Ga4S3Se (P3m1, No. 156) (+1.6% (0001) biaxial strain, out-of-plane dimension fixed) was studied in PBE+D3, where its calculated band gap equals 1.02 eV.
Within r2SCAN, beta′-AgZn (Pm-3m, No. 221) (shear strain of +0.75% between the [001] and [110] directions) is found to have a mean distance to the nearest neighbour of 2.711 Å, a shortest distance from Zn to its first shell of neighbours of 2.711 Å and a longest distance from Zn to its first shell of neighbours of 2.731 Å.
Within r2SCAN, TaWIr2 (P4/mmm) (remark: doubtful: it includes the strain energy of another functional's geometry) is found to have a formation energy of -0.47 eV/atom.
Within PBE, Co3N (P6322) (remark: doubtful) is found to have a density of 8.146 g/cm³. When Co3N (hexagonal close-packed) is measured, the density is 7.92 g/cm³.
PtMn (P4/mmm) was studied in BLYP, where its magnetic moment equals 0.00 μB/atom.
Cd2Pb3Se2Te3 (Cm, No. 8) was studied in PBE, where its volume equals 38.9 Å³/atom.
GeN8Si5 (Pm, No. 6) ((001) in-plane biaxial strain of -2.4%) was studied in GFN1-xTB (tight binding), where its energy relative to the unstrained cell equals 13.74 meV/atom and its mean in-plane stress, positive in tension equals -8.069 GPa.
AlInSb2 (Cm, No. 8) (+1.5% (010) biaxial strain, out-of-plane dimension fixed) was studied in PBEsol, where its energy relative to the unstrained cell equals 4.933 meV/atom and its mean in-plane stress, positive in tension equals 1.613 GPa.
Within PBE, Cl9K3Mo2 (P6_3/mmc, No. 194) is found to have a volume of 28.1 Å³/atom. In the lab, Cl9K3Mo2 (P63/m) shows a volume of 25.91 Å³/atom (diffraction).
Within r2SCAN, HfO6Pb2Ti (P4mm, No. 99) is found to have a calculated smallest direct gap of 2.513 eV.
Within HSE06, Ru2WVO8 (Cmmm) (on the lattice of Hf2WVO8) (remark: doubtful) is found to have a magnetic moment of 0.08 μB/atom.
Within PBEsol, a two-dimensional structure of MoO3 (+1.2% in-plane biaxial strain) is found to have an electron affinity of 6.70 eV.